When unstrained LaPd2Ge2 (I4/mmm) is measured, the band gap is 0 eV (a metal, no gap). LaPd2Ge2 (space group I4/mmm) (on the lattice of LaNi2Ge2) was studied in MS2, where its calculated band gap equals 0.00 eV.
Cd₃HgS₂Se₂ (space group Pmm2) (keeping the HgZn₃S₂Se₂ lattice) was studied in PBEsol, where its calculated band gap equals 0.52 eV.
Within PBE, Cu₂NiZn (space group P4/mmm) (uniaxial [001] strain of -3%) is found to have a calculated band gap of 0.00 eV.
HfZrS2Se2 (space group P3m1) (-1.2% biaxial strain in the (0001) plane) was studied in r2SCANh, where its calculated band gap equals 1.02 eV.
half-Heusler ScNiBi (space group F-43m) was studied in PBE, where its calculated band gap equals 0.19 eV.
Within PBEsol, CNNbTi (space group Cm) ((001) plane strained biaxially by -1.5%) is found to have a calculated band gap of 0.00 eV.
Within HSE06@PBE, Cd3F2Br2Cl2 (space group Fmmm) (-1% uniaxial strain along [010]) is found to have a calculated band gap of 3.59 eV.
Within PBEsol, SrIn2Ag (space group P4/mmm) (+3% uniaxial strain along [100], other dimensions held) is found to have a calculated band gap of 0.00 eV.
Ge₃Hf₃N₈ (space group C2) was studied in HSE06@PBE, where its calculated band gap equals 2.94 eV.
Al₃As₄In (space group P4̄3m) was studied in HSE06@PBE, where its calculated band gap equals 1.88 eV.
Within LDA, Al₄CuTi (space group Cmme) is found to have a calculated band gap of 0.00 eV.
Within LDA, Pb2ZrTiO6 (space group Pmm2) (-0.75% biaxial strain in the (100) plane) is found to have a calculated band gap of 2.35 eV.